First-principles data

## LaLuNi₂O₆ (Imm2, #44), (110)-layered antiferromagnetic order
PBE results
mean atomic volume: 11 Å3/atom

## CoMn (P4/mmm, #123)
PBEsol results
DOS(EF): 1.083 states/eV per atom
mean Fermi speed: 3.572 10⁵ m/s
spin polarization ratio near the Fermi energy: 33.15 %
largest on-site spin moment: 0.834 μB

## GeH₂O₄Sr (I4̄2d, #122)
PBEsol results
mean atomic volume: 11 Å3/atom

## Ba₂HfO₆Zr (P4/mmm, #123), same cell size and shape as Ba₂ZrTiO₆
PBE results
mean NN distance: 2.232 angstrom
average Hf-site bond length (6 nearest neighbors): 2.061 angstrom

## O₂Ti-II (Pbcn, #60)
HSE06 results
calculated bandgap energy: 4.0 eV
experimental value: O2Ti (Pbcn): band gap = 3.18 eV (powder, nanostructure, valence-loss EELS and UV-VIS diffuse reflectance)

## Ga₂N₇Sc₃Y₂ (Imm2, #44), same cell size and shape as Y₂Sc₃In₂N₇
PBE results
mean NN distance: 2.266 angstrom
average Ga-site bond length (6 nearest neighbors): 2.316 angstrom

## Fe3CoNi (Fmm2)
PBEsol results
formation energy per atom: 0.0 eV per atom

## cubic N₄Si₃, ε_biax = -0.8% in the (001) plane
PET-OMat-S (machine-learned potential) results
mean atomic volume: 8 Å3/atom
experimental value: unstrained N4Si3 (P63/m): volume = 10.40 Å³/atom (295 K, diffraction)

## Ag₄Na₄SSeTe₂ (I4mm, #107)
r2SCAN results
mean atomic volume: 23 Å3/atom

## monoclinic O₂Zr, ε_biax = -1% in the (001) plane
PBEsol results
calculated direct band gap: 3.679 eV
experimental value: unstrained O2Zr (monoclinic, P21/c): smallest direct gap = 5.3 eV (electron energy loss spectroscopy)

## Ge₅N₈Si (Pm, #6), +0.5% strain applied along the [010] axis
HSE06@PBE results
calculated bandgap energy: 4.0 eV

## HfO₆Pb₂Ti (P4/mmm, #123)
PBEsol results
formation energy per atom: -2.4 eV per atom

## Ca₄FeO₈Ta (Cmmm, #65), same cell size and shape as Sr₄FeTaO₈
PBEsol results
magnetization M: 0.2 μB per atom

## MoO₉W₂ (P4/mmm, #123)
TPSS results
average DOS within approximately ±0.4 eV of the Fermi level: 0.099 states/eV per atom

## CNNbTi (P4/mmm, #123)
PET-OMAD-S (machine-learned potential) results
bulk elastic modulus: 275 GPa

## Au₂CsSc₃Te₆ (C2/m, #12), -1.5% strain applied along the [010] axis
LDA results
longest Sc bond length in the first coordination shell: 2.934 angstrom
average Poisson strain: 0.337 %

## RuPt (P-6m2), at 6 GPa
r2SCAN results
mean atomic volume: 14 Å3/atom

## Ga (I4̄3d, #220)
PBE results
mean atomic volume: 19 Å3/atom
experimental value: Ga (Cmcm): volume = 18.63 Å³/atom (220 K, diffraction)

## NbO₆Pb₂Zr (P4/mmm, #123)
SevenNet-l3i5 (machine-learned potential) results
mean atomic volume: 14 Å3/atom

## CuO (Fm-3m)
PBE+D3(BJ) results
average DOS within approximately ±0.2 eV of the Fermi level: 0.737 states/eV per atom
mean Fermi speed: 4.612 10⁵ m/s
total energy with respect to the P42/mmc structure: 122.7 meV/atom

## Ga₅P₃Sb₂ (R3m, #160)
WC results
formation energy per atom: -0.2 eV per atom

## Nb₂S₃Se (P3m1, #156)
WC results
average DOS within approximately ±0.2 eV of the Fermi level: 0.881 states/eV per atom

## TaWS2Se2 (P-6m2)
LDA results
average DOS within approximately ±0.2 eV of the Fermi level: 0.442 states/eV per atom

## CaCsH₃ (Pm3̄m, #221), +2% biaxial (111) strain at constant perpendicular cell length
GW (G0W0 from PBE) results
calculated direct band gap: 5.397 eV

## C₃Si₅ (Cm, #8), ε_biax = -2.4% in the (001) plane
MS2 results
average DOS within approximately ±0.2 eV of the Fermi level: 0.109 states/eV per atom

## F₆NaTiTl (F4̄3m, #216)
PET-MAD-S 1.6 (machine-learned potential) results
lowest optical-branch frequency at the BZ center (negative for an imaginary mode): 62.48 cm^-1

## S₂SiSnTe₂ (Pm, #6)
PBE+D3(BJ) results
average DOS within approximately ±0.2 eV of the Fermi level: 0.374 states/eV per atom

## B2 CoAl (Pm-3m)
WC results
mean atomic volume: 11 Å3/atom

## CoNa₃Nd₃P₄ (P6₃mc, #186)
PBE results
mean atomic volume: 23 Å3/atom

## CeO₃V (Pm3̄m, #221)
PBEsol results
average DOS within approximately ±0.2 eV of the Fermi level: 1.546 states/eV per atom
spin polarization ratio near the Fermi energy: 71.73 %

## Al₄N₆ScY (Cm, #8), ε_biax = +0.75% in the (001) plane
PBE results
conduction-band effective mass: 0.41 mₑ

## CuInP₄Sn₂ (I4̄, #82)
PET-MAD-S 1.6 (machine-learned potential) results
formation energy per atom: -0.2 eV per atom